DFT results

With r2SCAN, we obtain for the CoMgNi(0 1 1) surface [No. 74] a work function of 3.42 eV.
Calculations on Au2InScSnTh [No. 115] with the RPA on the bulk modulus (on r²SCAN's orbitals) yield a RPA bulk modulus of 101 GPa.
With r2SCAN, we obtain for the Ba3O15ReTa4(1 1 0) surface [No. 127] a surface formation energy of 1.22 J/m².
With AFQMC on cohesion (with the RPA's size correction), we obtain for Ruddlesden-Popper Ba2ZrO4 [I4/mmm] an atomisation energy per atom calculated with AFQMC of 6.37 eV atom⁻¹ and a proportion of the cohesion energy arising from correlation effects of 34 %.
Calculations on spinel MgS4Y2 with r2SCAN yield a formation energy of -2.19 eV atom⁻¹.
Calculations on Cr2Si [No. 139] with r²SCAN+rVV10 yield a formation energy of -0.09 eV atom⁻¹.
With r2SCAN, we obtain for TaMn2 [P63/mmc] a formation energy of -0.10 eV atom⁻¹. As measured, it has a formation enthalpy of -43 kJ/mol (give or take 0.026, by direct synthesis calorimetry).
With r2SCAN, we obtain for dichromium nitride [No. 58] a shear elastic modulus of 127 GPa and a tensile modulus of 290 GPa. In experiments on Cr2N (hexagonal, P-31m), the Young's modulus is 313.8 GPa.
Calculations on Ni9SiTi2 [No. 166] with r2SCAN yield an atomic volume of 11.1 Å3/atom.
Calculations on Cd2Cu2O5 [No. 166] with r2SCAN yield a formation energy of -0.82 eV atom⁻¹.
With r2SCAN, we obtain for InSi [No. 216] an atomic volume of 27.6 Å3/atom.
With r2SCAN, we obtain for AuOSc [No. 2] a density of 9.65 g/cm^3, an energy relative to competing phases of 108 meV/atom, an E_coh of 5.77 eV atom⁻¹ and a total density of states (TDOS) at EF of 0.18 per eV per atom.